Simulation summary

Q: What does LDA give for tetragonal Mn3Ga (-1% uniaxial strain parallel to [001])?
A: The N(E) within ~0.2 eV of EF is 0.747 states/eV per atom, the average Fermi velocity is 2.861 10⁵ m/s, the spin polarization near EF is -61.10 % and the largest local magnetic moment (spin contribution) is 3.439 μ_B.
Experiment gives unstrained Mn3Ga (I4/mmm) an ordered moment of 3 μB (powder, for Mn, neutron diffraction).

Q: What does r2SCAN give for Fe2CoIr6 in P-31m, no. 162 (+1.5% (0001) biaxial strain)?
A: The N(E) within ~0.2 eV of EF is 0.783 states/eV per atom, the spin polarization near EF is 0.35 %, the largest local magnetic moment (spin contribution) is 3.167 μ_B, the strain-induced change in total energy is 12.10 meV atom⁻¹ and the mean in-plane stress σ∥ (positive = tensile) is 9.152 GPa.

Task: estimate the r2SCAN result for Ta3V in Cmcm, no. 63.
Answer: N(E) within ~0.2 eV of EF 1.435 states/eV per atom

Task: estimate the r2SCAN result for tantalum digermanide in P6222, no. 180 (at p = 10 GPa).
Answer: N(E) within ~0.2 eV of EF 0.333 states/eV per atom

Task: estimate the r2SCAN result for Ru3Ni2Al5 in P4/mmm, no. 123.
Answer: N(E) within ~0.2 eV of EF 0.536 states/eV per atom

Task: estimate the r2SCAN result for CsKIn2Pb2 in P4mm, no. 99 (remark: doubtful).
Answer: N(E) within ~0.2 eV of EF 0.176 states/eV per atom

Task: estimate the LDA result for LaZnSi in P-6m2, no. 187 (+3% (0001) biaxial strain).
Answer: N(E) within ~0.2 eV of EF 0.873 states/eV per atom, average Fermi velocity 2.810 10⁵ m/s, strain-induced change in total energy 21.60 meV atom⁻¹ and mean in-plane stress σ∥ (positive = tensile) 5.295 GPa

Q: What does BLYP+SOC give for AlCo3Pt2 in P2/m, no. 10 (fixed FeCo3Pt2 cell)?
A: The N(E) within ~0.2 eV of EF is 1.241 states/eV per atom, the largest local magnetic moment (spin contribution) is 1.155 μ_B and the largest orbital moment magnitude on any atom is 0.050 μ_B.